Simulation summary

According to r2SCAN with independent particles and HSE06's gap, at long wavelengths, CaAuO₂ in Cmce, orthorhombic has a zero-frequency birefringence at the independent-particle level of 0.583 and a static refractive index in the independent-particle approximation of 2.51.

According to r2SCAN, the (103) surface plane of Ra₂TiO₄ in P2₁/c, monoclinic has a surface energy γ of 0.71 J/m2.

According to r2SCAN, TaO(AsO₄) in C2, monoclinic has a hydrostatic piezoelectric charge coefficient of 17.0 pC/N, a minimum principal piezoelectric strain coefficient for a field along the polar axis of -15.7 pC/N, a largest shear piezoelectric strain constant of 38.2 pC/N and a max. thickness-shear k² of 23.6 %.

At the HSE06 level, Li3Zr3TiNi4In3Pb in Cm shows a volume per atom of 16.1 A^3/atom.

According to HSE06+D3, (NO)(BF₄) in Pnma, orthorhombic has a calculated smallest direct band-gap energy Eg,dir of 4.95 eV, a density of 2.19 g/cc and a signed distance to the hull of all other phases (positive above) of -67 meV atom⁻¹. Experiment gives it a density of 2.185 g/cm³ (rhombic, 298 K).

According to r2SCAN+rVV10, the (001) surface of Cs3LiMgSe2I2 in I-4m2 (remark: may be polar) has a surface energy γ of 1.00 J/m2.

At the HSE06 level, Li₃Ba₂NbN₄ in Cc, monoclinic shows a calculated band gap of 3.28 eV.

According to r2SCAN+D4, GeTe2Se2S6O18F6 in P-1 has a K0 of 9 GPa.

At the PBEsol level, Sr4RuSi in P4/nmm shows a modulus of rigidity (G) of 15 GPa and a Young's modulus (Y) of 36 GPa.

At the a learned potential, on a structure that the potential relaxed and DFT didn't level, Mo₂Re₂N in R3̄m, rhombohedral shows a mean atomic volume of the structure optimised with a machine-learned potential and not with DFT of 12.98 A^3/atom, a MLIP formation energy (MLIP-relaxed structure, no DFT relaxation) of -0.140 eV/atom and a machine-learned force field energy above the hull of competing phases (MLFF-optimised geometry, not optimised by DFT) of 43 meV atom⁻¹.

According to r2SCAN with the coupling to phonons, Mg₄B₇F in P3̄m1, trigonal has a r2SCAN Sommerfeld coefficient of 8.11 mJ/(mol K²).

According to a photodiode's simulation (drift-diffusion, with HSE06's gap and carriers and r2SCAN+rVV10's spectrum), HgAsP in R3m, rhombohedral has a bandwidth-efficiency product of 0.00 GHz and a photodiode quantum efficiency (QE) at 850 nm of 0.00 %.

According to HSE06, β-Si₃N₄ has a phonon thermal conductivity in the direction of highest conductivity at 300 K from HSE06 Boltzmann transport calculations of 325.13 W/mK.

At the r2SCANh level, ZnTiMoO₆ in P3, trigonal shows an ε∞ of 5.06, a min ω_opt(Γ) of 144 1/cm and a highest Γ-point phonon frequency including LO–TO splitting of 868 1/cm.

At the HSE06 level, Sc₃Cu₃Sb₄ in I4̄3d, cubic shows a calculated smallest direct band-gap energy Eg,dir of 0.64 eV and a calculated band gap in the presence of spin-orbit coupling of 0.45 eV.

At the AMSET without the carriers' screening of phonons (r2SCAN's bands fitted to HSE06's, with spin-orbit coupling) level, Au₃AsS₃ in P4̄3m, cubic shows an AMSET-calculated electron mobility μe at 600 K of 51 cm²/(V s), a (S²σ)_max (n-type, T = 600 K, AMSET) of 7.7 μW/(cm K²), an n-type Seebeck coefficient S (10¹⁹ cm⁻³, 600 K, AMSET) of -315 μV/K, a peak n-type ZT at 600 K with an assumed lattice thermal conductivity of 0.37, an electron mobility μe at 600 K along the second-highest-mobility axis (AMSET) of 51 cm²/(V s) and a 1/τ_POP (electrons, pure crystal, 600 K) of 60.0 per ps.

At the r2SCAN level, the (120) surface plane of ErWB₄ in Pbam, orthorhombic shows a surface energy γ of 2.76 J/m2.

At the r2SCAN+rVV10 level, Ag₅(PO₄)Se in P4/nmm, tetragonal shows a modulus of rigidity (G) of 23 GPa and a Young's modulus (Y) of 64 GPa.

At the linear response in r2SCAN level, TiNb₂Mo in F4̄3m, cubic (spin-orbit: if heavy) shows an electron-phonon coupling constant of 1.48. Experiment gives TiNb2Mo (alloy, Im-3m) an electron–phonon coupling constant of 0.55 (by McMillan's formula, McMillan formula from Tc and Debye temperature).

According to r2SCAN, BaSbF in P21/m has a net spin moment of 0.00 μB per atom.

At the HSE06 level, Bi₂O₂S in Pnnm, orthorhombic shows a net spin moment of 0.00 μB per atom.

At the r2SCAN+rVV10 level, CdGa₄As₂Se₄ in C222, orthorhombic shows a density of 5.29 g/cc, a signed distance to the hull of all other phases (positive above) of 18 meV atom⁻¹ and a cohesive energy (E_coh) of 3.37 eV/atom.

According to r2SCAN, BeAlB₃O₇ in P4̄3m, cubic has a formation energy from the elements of -2.84 eV/atom.

According to PBE0, Ca2SiO3(CN2) in P-62m has a calculated band gap of 5.82 eV.